Calculated properties

We ran linear response in r²SCAN on PrB4 (space group P4/mbm) and found that its electron-phonon coupling strength is 0.17. When Nb4CN2 (space group No. 65) (spin-orbit: if heavy) is calculated with linear response in r²SCAN, the electron-phonon coupling strength is 0.80. When YB12 (space group No. 225) is calculated with linear response in r²SCAN, the electron-phonon coupling strength is 0.28. We ran linear response in r²SCAN on Zr8N7 (space group Fm-3m) and found that its electron-phonon coupling strength is 0.72. When Pd4Cu2AgH3 (space group I4mm) (spin-orbit: if heavy) is calculated with linear response in r²SCAN, the electron-phonon coupling strength is 0.43. When Mg2TiB6 (space group P6/mmm) (spin-orbit: if heavy) is calculated with linear response in r²SCAN, the electron-phonon coupling strength is 0.50. When Ti3Nb2CN4 (space group R-3m) is calculated with linear response in r²SCAN, the electron-phonon coupling strength is 1.09. When LiB (space group No. 166) (spin-orbit: if heavy) is calculated with linear response in r²SCAN, the electron-phonon coupling strength is 0.73. We ran linear response in r²SCAN on Ga8Rh (space group No. 140) (spin-orbit: if heavy) and found that its electron-phonon coupling strength is 0.94. We ran linear response in PBEsol on Pd2Li2H3 (space group No. 123) and found that its electron-phonon coupling strength is 0.44. We ran linear response in r²SCAN on TcNbSi (space group No. 189) (spin-orbit: if heavy) and found that its electron-phonon coupling strength is 0.96. When V2Ti2C3 (space group No. 65) is calculated with linear response in r²SCAN, the electron-phonon coupling strength is 0.28. We ran linear response in r²SCAN on A7 P (space group No. 166) and found that its electron-phonon coupling strength is 0.47. We ran linear response in r²SCAN on BaGe (space group No. 63) (spin-orbit: if heavy) and found that its electron-phonon coupling strength is 0.18. We ran linear response in r²SCAN on Al5Ga4 (space group No. 166) (spin-orbit: if heavy) and found that its electron-phonon coupling strength is 0.67. When HfNb5 (space group P-3m1) is calculated with linear response in r²SCAN, the electron-phonon coupling strength is 1.84. When ZnZr2Mg6 (space group No. 139) (spin-orbit: if heavy) is calculated with linear response in r²SCAN, the electron-phonon coupling strength is 0.54. When Al4VTiB12 (space group No. 183) is calculated with linear response in PBEsol, the electron-phonon coupling strength is 0.48. When Tc5Si3 (space group No. 123) (spin-orbit: if heavy) is calculated with linear response in r²SCAN, the electron-phonon coupling strength is 0.51. When TiMg2N2 (space group No. 164) (spin-orbit: if heavy) is calculated with linear response in r²SCAN, the electron-phonon coupling strength is 0.36. We ran linear response in r²SCAN on Ti2V3C5 (space group R-3m) (spin-orbit: if heavy) and found that its electron-phonon coupling strength is 0.66. When Al2B5 (space group C2/m) (spin-orbit: if heavy) is calculated with linear response in r²SCAN, the electron-phonon coupling strength is 0.40. When Sc5GeS4 (space group No. 87) is calculated with linear response in r²SCAN, the electron-phonon coupling strength is 0.40. When Hf3Ti2TaN6 (space group P-6m2) is calculated with linear response in r²SCAN, the electron-phonon coupling strength is 0.83. We ran linear response in r²SCAN on Tc4ZrSc (space group No. 216) (spin-orbit: if heavy) and found that its electron-phonon coupling strength is 1.67. We ran linear response in r²SCAN on ScTc2 (space group Fd-3m) (spin-orbit: if heavy) and found that its electron-phonon coupling strength is 1.19. When Mo2AlSi3 (space group P3112) (spin-orbit: if heavy) is calculated with linear response in r²SCAN, the electron-phonon coupling strength is 0.21. When rock-salt ScS (space group Fm-3m) (spin-orbit: if heavy) is calculated with linear response in r²SCAN, the electron-phonon coupling strength is 0.89. As measured, it has an electron–phonon coupling constant of 0.61 (rocksalt, ceramic, by McMillan's formula, specific heat with McMillan formula). We ran linear response in r²SCAN on α-Ti3SiC2 and found that its electron-phonon coupling strength is 0.39. When Zr5O2N (space group C2/c) is calculated with linear response in r²SCAN, the electron-phonon coupling strength is 0.47. When Zn2BeNb5 (space group No. 140) (spin-orbit: if heavy) is calculated with linear response in r²SCAN, the electron-phonon coupling strength is 0.65. We ran linear response in r²SCAN on Be3Ni (space group No. 225) (spin-orbit: if heavy) and found that its electron-phonon coupling strength is 0.51.